| Crystal | Space group | System | experiment | Method | Remark | Volume [Å³/atom] |
|---|---|---|---|---|---|---|
| InxAl1−xSb (x = 0.244) | F-43m | random mixed crystal | - | r²SCAN+rVV10 | - | 30.4 |
| Pt0.25Ni0.75Ge | Pnma | random alloy | - | r2SCAN meta-GGA | - | 14.1 |
| PdAu2F8 | P21/c | - | volume 14.45 Å³/atom (diffraction) | r2SCAN meta-GGA | - | 14.4 |
| PdSe2Cl2 | C2/m | - | - | r²SCAN+rVV10 | - | 22.5 |
| Ag4P2S7 | C2/c | - | volume 21.02 Å³/atom (diffraction) | r2SCAN meta-GGA | - | 21.4 |
| InSiSe | R-3m | - | - | r²SCAN+rVV10 | - | 26.2 |
| Ge0.622Zn0.378Te | R3m | random alloy | - | r²SCAN+rVV10 | The semilocal gap was 0.06 eV narrower at other k-points than at the end members' valleys, so the gap is too wide by about that | 27.7 |
| ordered Hf0.5Ti0.5O2 | P2/c | - | - | r2SCAN meta-GGA | - | 10.5 |
| ordered TiTe1.5S0.5 | Pm | - | - | r²SCAN+rVV10 | - | 25.8 |
| CuAu-ordered CuInS2 | - | - | CuInS2 (I-42d): volume 21.22 Å³/atom (diffraction) | r2SCAN meta-GGA | - | 21.2 |
| NbxTa1−xAs (x = 0.25) | I41md | random mixed crystal | - | r2SCAN meta-GGA | - | 17.4 |
| CdxZn1−xGeAs2 (x = 0.25) | I-42d | random mixed crystal | - | r²SCAN+rVV10 | - | 22.9 |
| ZnxSn1−xSe (x = 0.943) | F-43m | random mixed crystal | - | r2SCAN meta-GGA | - | 23.3 |
| YCo | R-3m | - | - | r²SCAN+rVV10 | - | 22.6 |
| SrMg2I6 | C2/m | - | - | r²SCAN+rVV10 | - | 38.2 |
| TiMn2P12 | C2/c | - | - | r2SCAN meta-GGA | - | 14.9 |
| NiAs-type MgTe | P63/mmc | - | MgTe (P63mc): volume 32.42 Å³/atom (diffraction) | r²SCAN+rVV10 | - | 26.0 |
| Sr2Ru7O18 | P-1 | - | - | r2SCAN meta-GGA | - | 11.7 |
| Zn0.5Mg0.5GeP2 | I-42d | random alloy | - | r2SCAN meta-GGA | - | 21.0 |
| SmMo6S8 | R-3 | - | - | r2SCAN meta-GGA | - | 18.4 |
| Ca3Cu2Ge2P4 | P-3m1 | - | - | r²SCAN+rVV10 | - | 20.3 |
| Gd2.167Y0.833GaO6 | Cmc21 | random mixed crystal | - | r2SCAN meta-GGA | - | 13.7 |
| CuPdF6 | P-1 | - | - | r2SCAN meta-GGA | - | 11.9 |
| ZnGexSi1−xAs2 (x = 0.893) | I-42d | random mixed crystal | - | r2SCAN meta-GGA | - | 22.4 |